Calculated properties

Compound & Symmetry & System & Functional & Remark & Heat of formation [eV atom⁻¹] & lab value \\
\hline
CdSiBi2 & I-42d & - & PBEsol & - & 0.3 & - \\
rhombohedral In4Al4AsP3Sb4 & R3m, No. 160 & - & SevenNet-l3i5+D3(BJ) (machine-learned potential) & - & -0.2 & - \\
orthorhombic Ag2Cd & Immm, No. 71 & - & SevenNet-l3i5 (machine-learned potential) & - & -0.1 & - \\
monoclinic Sc5GaN6 & C2/m, No. 12 & - & r2SCAN & doubtful: it includes the strain energy of another functional's geometry & -1.8 & - \\
In3GaSb4 & P-43m & - & LDA & - & -0.1 & - \\
monoclinic Sr2ZnWO6 (strontium zinc tungstate) & P2_1/c, No. 14 & - & vdW-DF-C09 & - & -2.9 & - \\
Ru5Ni & Pmn21 & - & r2SCAN+rVV10 & doubtful: it includes the strain energy of another functional's geometry & 0.1 & - \\
Si7Ge & R3 & - & AM05 & doubtful: it includes the strain energy of another functional's geometry & 0.1 & - \\
triclinic Zn4Sn2SiGeN8 & P1, No. 1 & - & LDA & doubtful: it includes the strain energy of another functional's geometry & -0.5 & - \\
monoclinic CdHg2Zn2Te5 & Cm, No. 8 & - & LDA & - & -0.3 & - \\
orthorhombic RbO & Immm, No. 71 & - & TPSS & doubtful: it includes the strain energy of another functional's geometry & -1.0 & formation enthalpy = -472 kJ/mol for Rb2O2 (298 K) \\
trigonal SnSi5C6 & P3m1, No. 156 & - & PBE+D3(BJ) & doubtful: it includes the strain energy of another functional's geometry & 0.0 & - \\
rhombohedral Ag2TiWO6 & R3, No. 146 & - & PBE & - & -1.7 & - \\
tetragonal CdZn2S3 & I-4m2, No. 119 & - & LDA & - & -0.8 & - \\
monoclinic SnGeCSi9 & Cm, No. 8 & - & PET-OMAD-S (machine-learned potential) & - & 0.2 & - \\
trigonal SnSi2CGe2 & P3m1, No. 156 & - & r2SCAN & doubtful: it includes the strain energy of another functional's geometry & 0.3 & - \\
rhombohedral Li2TaNbO6 & R3, No. 146 & - & rSCAN & doubtful: it includes the strain energy of another functional's geometry & -2.9 & - \\
trigonal InAlSb2 & P3m1, No. 156 & - & SevenNet-l3i5 (machine-learned potential) & - & -0.1 & - \\
rhombohedral Pb5SSe2Te2 & R3m, No. 160 & - & MACE-MPA-0 (machine-learned potential) & - & -0.5 & - \\
Ga2AlInO6 & R3 & - & RPBE & doubtful: it includes the strain energy of another functional's geometry & -1.8 & - \\
hexagonal Sr4AlGa3Ge4 & P-6m2, No. 187 & - & r2SCAN & - & -0.6 & - \\
orthorhombic ZnTiO3 (zinc metatitanate) & Pna2_1, No. 33 & - & PBE & - & -2.3 & ZnTiO3 (R-3): formation enthalpy = -309.1 kcal/mol (298 K) \\
Cs2Hg2Sb2Se3S3 & Cm & - & LDA & - & -0.6 & - \\
trigonal Pt3SSe2Te3 & P3m1, No. 156 & 2D form, 1 layer & PBE+D3(BJ) & - & -0.3 & - \\
monoclinic Mo3ReS8 & Pm, No. 6 & 2D form, 1 layer & PBE+D3(BJ) & - & -0.7 & - \\
triclinic SnPbSi3Ge5 & P1, No. 1 & - & PET-MAD-S 1.6 (machine-learned potential) & - & 0.1 & - \\
trigonal FeCo2 & P-3m1, No. 164 & - & PBE & doubtful: it includes the strain energy of another functional's geometry & 0.1 & - \\
orthorhombic Mg2Zn2S3Te & Amm2, No. 38 & - & PBE & - & -0.9 & - \\
cubic Ag3AsO4 (silver(I) arsenate) & P-43n, No. 218 & - & PBEsol+D3(BJ) & doubtful: it includes the strain energy of another functional's geometry & -0.5 & formation enthalpy = -634 kJ/mol, or -0.821 eV per atom (at 298 K) \\
Cr2CoAl & F-43m & - & MACE-MPA-0 (machine-learned potential) & - & -0.1 & - \\
monoclinic InAlSeTe & Pm, No. 6 & - & PBE+D3(BJ) & - & -0.4 & - \\
monoclinic Y4Bi2NbSbO14 & C2/m, No. 12 & - & PBE & - & -2.6 & - \\